CuV2As2O10 [P21/c] by r2SCAN → largest atomic spin magnetic moment 1.020 μ_B
CdCoF₄ [P4/mmm] by LDA → largest atomic spin magnetic moment 2.564 μ_B
K₃Re₂OBr₁₀ [I4/mmm] by PBEsol → largest atomic spin magnetic moment 1.099 μ_B
Li3SbNi2O6 [C2/m], C2/m order with 56% unlike pairs by PBEsol → largest atomic spin magnetic moment 1.553 μ_B [measured: Li3SbNi2O6 (C2/m): ordered moment = 1.62 μB (for Ni, low-temperature neutron powder diffraction)]